Computed values

Ba$_{4}$N$_{2}$FI (R-3m), on the lattice of Ba4N2FBr
functional: PBEsol
theoretical bandgap energy: 0.78 eV

TiVGaAl (Pmmm)
functional: PBEsol
theoretical bandgap energy: 0.00 eV

NiPtAg$_{2}$O$_{4}$ (P2/m), -1.5% uniaxial strain along [010]
functional: HSE06
theoretical bandgap energy: 1.86 eV

HfPd$_{2}$Cu (I4/mmm)
functional: HISS+SOC
theoretical bandgap energy: 0.00 eV

Ti$_{2}$VAlC$_{2}$ (P3m1)
functional: HSE06
theoretical bandgap energy: 0.00 eV

BaTe$_{3}$ (P-42$_{1}$m)
functional: HSE06
theoretical bandgap energy: 1.54 eV

ilmenite-type SnTiO$_{3}$
functional: HISS
theoretical bandgap energy: 2.63 eV
expt.: band gap 1.82 eV (powder, diffuse reflectance)

Ca$_{3}$GeO$_{5}$ (P-43m)
functional: HSE06
theoretical bandgap energy: 4.06 eV

SrCu$_{4}$Sb$_{2}$ (R-3m), on the lattice of SrCu4As2
functional: HSE12s
theoretical bandgap energy: 0.00 eV

Zr$_{3}$CN$_{2}$ (P-62m)
functional: HSE06
theoretical bandgap energy: 0.00 eV

GeSi9C2 (Pmm2)
functional: MS0
theoretical bandgap energy: 0.26 eV

NaHS (P2$_{1}$/m)
functional: DD-RSH-CAM
theoretical bandgap energy: 5.63 eV

bronze-phase TiO$_{2}$
functional: HSE06
theoretical bandgap energy: 4.38 eV
expt.: band gap 3.0 eV (TiO2 (B), n-type)

Si$_{4}$C$_{3}$Ge (I-42m), +1.6% uniaxial strain along [001]
functional: mBJ
theoretical bandgap energy: 0.77 eV

Al$_{2}$SiTe (I-42d)
functional: DD-RSH-CAM
theoretical bandgap energy: 1.55 eV

Sc$_{5}$In$_{3}$N$_{8}$ (R-3m)
functional: r2SCAN
theoretical bandgap energy: 1.49 eV

CuFeSb (P4/nmm)
functional: HSE06
theoretical bandgap energy: 0.00 eV

3R delafossite YCuO$_{2}$
functional: WC
theoretical bandgap energy: 2.63 eV
expt.: YCuO2 (phase not stated): optical gap 3.5 eV

Ti2Se (P63/mmc)
functional: WC
theoretical bandgap energy: 0.00 eV

CuMgPtSb (F-43m)
functional: LDA
theoretical bandgap energy: 0.00 eV

LuBi2O4Cl (P4/mmm)
functional: PBEsol+D3
theoretical bandgap energy: 1.31 eV

CaPt$_{3}$Cu$_{2}$ (P6/mmm)
functional: HSE06
theoretical bandgap energy: 0.00 eV

MgIn$_{2}$TiO$_{6}$ (R3)
functional: HSE06
theoretical bandgap energy: 4.40 eV

WTe$_{2}$ (R3m), +3% biaxial strain in the (0001) plane
functional: HSE06
theoretical bandgap energy: 0.80 eV
expt.: WTe2 (1T' monolayer, Pmn21): band gap 0.06 eV (monolayer, film, ARPES)